Calculated properties

Calculations on rhombohedral KLaS2 in R-3m with an optimally tuned hybrid with spin-orbit coupling yield a computed E_gap of 4.21 eV. As measured, KLaS2 (R-3m) has a band gap of 3.82 eV (doped, band edge in photoluminescence excitation).

With an optimally tuned hybrid with spin-orbit coupling, we obtain for tetragonal ZnGeN2 in I-42d a computed E_gap of 3.22 eV. As measured, ZnGeN2 (Pna21) has a band gap of 3.2 eV (powder, diffuse reflectance at room temperature).

With r²SCAN, we obtain for monoclinic Li3BN2 in C2/m a computed E_gap of 3.66 eV.

With HSEsol, we obtain for monoclinic RbBa2Br5 in P2_1/c a computed E_gap of 5.54 eV.

Calculations on hexagonal CoTeCl in P6_3/mmc with HSE06 yield a computed E_gap of 2.01 eV.

Calculations on monoclinic AlCr3O6 in C2 with r2SCAN+U yield a computed E_gap of 3.27 eV.

With r2SCAN+rVV10, we obtain for monoclinic Pb2ZnWO6 in Cm a computed E_gap of 2.75 eV.

Calculations on cubic Ra2BaWO6 in Fm-3m with HSE06 yield a computed E_gap of 4.11 eV.

With r²SCAN, we obtain for GdNiAl4 in Cmcm a computed E_gap of 0.00 eV.

With HSE06, we obtain for rhombohedral ordered Mg0.25Cd0.75CO3 in R-3 a computed E_gap of 5.02 eV.

Calculations on tetragonal BeF2 in P4_12_12 with r2SCAN+rVV10 yield a computed E_gap of 9.34 eV.

Calculations on tetragonal Li4TeO5 in I4/m with HSE06 yield a computed E_gap of 4.55 eV.

Calculations on orthorhombic HgIBr in Pmn2_1 with r2SCAN+rVV10 yield a computed E_gap of 2.23 eV. In the lab, HgIBr (alloy, Cmc21) shows a band gap of 2.7 eV (approximate absorption edge from UV-vis diffuse reflectance).

With HSE06, we obtain for monoclinic AcBiFe2O6 in Cm a computed E_gap of 3.42 eV.

Calculations on rhombohedral PbBiTe2Br in R-3m with HSE06 yield a computed E_gap of 1.44 eV.

With r²SCAN, we obtain for tetragonal Sr2CoN2 in I4/mmm a computed E_gap of 0.70 eV.